Simulation summary

VSSe, ultrathin sheet, +1% in-plane biaxial strain by DFT-PBE → density of states within about 0.2 eV of the Fermi energy 0.561 states/eV per atom, spin polarization near the Fermi level -0.91 %, highest spin moment of any atom 0.558 μB, E_strain 1.372 meV per atom, average in-plane stress (tensile positive) 0.782 N/m
SnReS4 (space group P-6m2) by vdW-DF-C09 → density of states within about 0.2 eV of the Fermi energy 0.393 states/eV per atom, isotropic shear modulus μ (Hill approximation) 24.19 GPa, VRH-averaged elastic modulus E 64.23 GPa, C11 156.3 GPa, C12 100.4 GPa, C13 17.33 GPa
YMoSe3 (space group P3m1), ε = +1.5% along [11-20], all other strain components zero by PBE+D3(BJ) → density of states within about 0.2 eV of the Fermi energy 0.520 states/eV per atom, spin polarization near the Fermi level -2.81 %, highest spin moment of any atom 1.136 μB, E_strain 1.227 meV per atom, axial stress under uniaxial loading (tensile positive) 0.883 GPa
Li2HfMoO4 (space group P-6m2) by DFT-r2SCAN → density of states within about 0.2 eV of the Fermi energy 0.619 states/eV per atom
TaV2NbSi4 (space group Pmmm), at 4 GPa by DFT-PBE → density of states within about 0.2 eV of the Fermi energy 0.620 states/eV per atom
SrPbH4 (space group P-6m2) by DFT-PBE (remark: doubtful) → density of states within about 0.2 eV of the Fermi energy 0.047 states/eV per atom
Ni2OSI2 (space group Pmm2), sheared by +2.4% between the [010] and [001] axes by DFT (LDA) → density of states within about 0.2 eV of the Fermi energy 0.547 states/eV per atom
AlB2-type ScB2 (space group P6/mmm) by AM05 → density of states within about 0.2 eV of the Fermi energy 0.314 states/eV per atom, average electron speed at the Fermi level 6.029 10⁵ m/s
RuPd2NiGe2 (space group P-4m2), biaxial ε∥ = +1%, (001) plane by DFT-PBE → density of states within about 0.2 eV of the Fermi energy 0.760 states/eV per atom
hexagonal FeGe (space group P6/mmm), sheared by +3.6% between the [0001] and [1-100] axes by WC → density of states within about 0.2 eV of the Fermi energy 0.752 states/eV per atom, spin polarization near the Fermi level -55.65 %, highest spin moment of any atom 1.349 μB; vs lab value: unstrained FeGe (P6/mmm): ordered moment 1.7 μB (for Fe, roughly)
TaW (space group Cmmm), ε = +3% along [010], all other strain components zero by DFT-PBE → density of states within about 0.2 eV of the Fermi energy 0.763 states/eV per atom, average electron speed at the Fermi level 6.279 10⁵ m/s, E_strain 15.86 meV per atom, axial stress under uniaxial loading (tensile positive) 9.598 GPa
LiGa3 (space group Pm-3m), constrained to the LiAl3 lattice by r2SCAN+D3(BJ)-ATM → density of states within about 0.2 eV of the Fermi energy 0.295 states/eV per atom
Al3NPSb (space group Cm), ε = +1.5% along [100], all other strain components zero by DFT-PBEsol → density of states within about 0.2 eV of the Fermi energy 0.182 states/eV per atom, E_strain 2.273 meV per atom, axial stress under uniaxial loading (tensile positive) 2.664 GPa
WC-type NbN by DFT-r2SCAN → density of states within about 0.2 eV of the Fermi energy 0.085 states/eV per atom, total energy with respect to the NaCl-type structure -229.9 meV per atom
Co3RhAl4 (space group Im-3m), -0.75% biaxial strain in the (110) plane by DFT-PBEsol → density of states within about 0.2 eV of the Fermi energy 0.402 states/eV per atom
SrRu2As2 (space group I4/mmm), uniaxial strain ε = -2% along [100] by DFT-PBEsol → density of states within about 0.2 eV of the Fermi energy 0.362 states/eV per atom, E_strain 3.647 meV per atom, axial stress under uniaxial loading (tensile positive) -2.850 GPa